AlKSiO4 (I-4, #82) by HSE06+BSE => binding energy of the lowest zero-momentum exciton 1.087 eV, refractive index at 589 nm including excitonic effects 1.593; vs observed: AlKSiO4 (kaliophilite): refractive index = 1.532 (at 589 nm)
ordered In0.5Ga0.5Sb (C222, #21) by r²SCAN => unit cell dimension a 3.176 Å, b 7.992 Å, cell length c 8.052 Å, ρ 6.956 g/cm3, average nearest-neighbor distance ⟨dNN⟩ 2.895 Å
Cu2SnCl6 (R3), +1.5% biaxial strain in the (0001) plane by HSE06+D3(BJ) => min. optical phonon freq. at Γ (imag. as negative) 62.86 cm⁻¹
Al2SiTe (I-42d, #122), +1.5% shear strain between [001] and [100] by GGA-PBEsol (remark: without LO-TO splitting) => highest optical phonon frequency at Γ 464 cm⁻¹
AuMgBa2 (Amm2, #38) by MACE-MPA-0 (machine-learned potential) => volume 38.0 A^3/atom
GeO (Imm2, #44), at 2 GPa by LDA => volume 16.4 A^3/atom
Sn2ScY (Pm, #6) by MS-B86bl => volume 25.8 A^3/atom
ordered CdS0.75Se0.25 (I4/mmm, #139) by r²SCAN => unit cell dimension a 5.517 Å, cell length c 11.02 Å, ρ 6.189 g/cm3, average nearest-neighbor distance ⟨dNN⟩ 2.727 Å
ordered Mo0.75W0.25SSe (P1, #1) by r2SCAN+rVV10 => volume 19.4 A^3/atom
ordered CoGa0.25Al0.75 (Pmmm, #47) by r2SCAN+rVV10 => density of states within about 0.4 eV of the Fermi energy 0.489 states/eV per atom
LiLaSrSSe2 (Cmcm, #63) by GGA-PBEsol => bulk modulus 46 GPa
IrFrF6 (R-3, #148) by HSE06 => largest local magnetic moment (spin contribution) 1.130 μ_B
Bi3Mg4Rb (P4/mmm, #123) by r2SCAN+D4 => calculated band-gap energy 0.90 eV
rhombohedral Bi2Te3 (R-3m, #166) by r2SCAN+D3(BJ) => volume 35.0 A^3/atom; vs observed: volume = 33.95 Å³/atom (diffraction)
Ga3Sr3Ge2SbO14 (P321, #150) by r²SCAN (remark: without LO-TO splitting) => highest optical phonon frequency at Γ 834 cm⁻¹
VP (P-6m2, #187) by GGA-PBEsol => c-axis resistivity scaling figure of merit (ρ0λ) 18.91 10⁻¹⁶ Ω m²